According to r2SCAN+D3(BJ), CsInSnF6 (No. 149) (remark: doubtful: it includes the strain energy of another functional's geometry) has a formation energy of -2.65 eV/atom.
According to DFT (LDA), CBrN (No. 129) (remark: without LO-TO splitting) has a top zone-centre optical mode of 2206 cm^-1. As measured, CBrN (Pmmn) has a highest zone-centre phonon of 2190 cm⁻¹ (polycrystal, 78 K, Raman).
According to MACE-MPA-0 (machine-learned potential), LaPtAl (No. 12) (lattice fixed to that of LaNiAl) has a bulk modulus B of 108 GPa.
According to DFT-HSE06, LaNiAl (No. 12) ([010]–[100] shear strain: +2.25%) has an average DOS within approximately ±0.2 eV of the Fermi level of 0.378 states/eV per atom, an energy relative to the unstrained structure of 1.747 meV atom⁻¹ and a shear stress component of 1.191 GPa.